Computed values

r2SCAN+rVV10 predicts that 1T-hafnium(IV) selenide (space group P-3m1) (-1.5% uniaxial strain along [11-20]) has a volume of 25.0 Å^3/atom. MACE-MPA-0 (machine-learned potential) predicts that SnGe (space group Imm2) (+2% uniaxial strain along [010]) has a volume of 29.3 Å^3/atom. r2SCAN predicts that Zn4Mg3O7 (space group Cm) (Cm order with 52% unlike pairs) has a volume of 11.8 Å^3/atom. PBEsol predicts that ScLiS2 (space group R-3m) (-3% biaxial strain in the (0001) plane) has a volume of 16.5 Å^3/atom. Experiment gives unstrained AlPO4 (P3121) a volume of 12.89 Å³/atom (diffraction). PBEsol gives AlPO4 (aluminium orthophosphate) (space group I-4) (+2.4% uniaxial strain along [110]) a volume of 16.1 Å^3/atom. WC gives Ga2YN3 (space group Immm) a volume of 11.3 Å^3/atom. r2SCAN predicts that HfZr3O8 (space group P-4m2) has a volume of 11.2 Å^3/atom. PBEsol gives NbTaAs2O10 (space group Pm) a volume of 12.5 Å^3/atom. Experiment gives Au (Fm-3m) a volume of 16.88 Å³/atom (293 K, diffraction). PBE predicts that Au (space group Fm-3m) has a volume of 18.2 Å^3/atom. PET-OMat-S (machine-learned potential) predicts that Sb3N5 (space group Cmcm) (-1.2% uniaxial strain along [001]) has a volume of 14.0 Å^3/atom. PET-OMat-S (machine-learned potential) predicts that MgSnO3 (magnesium metastannate) (space group R32) (-1.2% uniaxial strain along [11-20]) has a volume of 11.6 Å^3/atom. PET-OMat-S+D3(BJ) (machine-learned potential) gives Pd3Rb2Se4 (space group Fddd) (+0.5% uniaxial strain along [010]) a volume of 26.2 Å^3/atom. revPBE+D3 predicts that MgCdZnO3 (space group P3m1) has a volume of 13.7 Å^3/atom. PBE predicts that VBi2AsO8 (space group I-4) has a volume of 13.1 Å^3/atom. PBEsol gives half-Heusler BiPtCe a volume of 25.8 Å^3/atom. GFN1-xTB (tight binding) gives ordered Sn0.125Ge0.875 (space group P3m1) a volume of 25.2 Å^3/atom.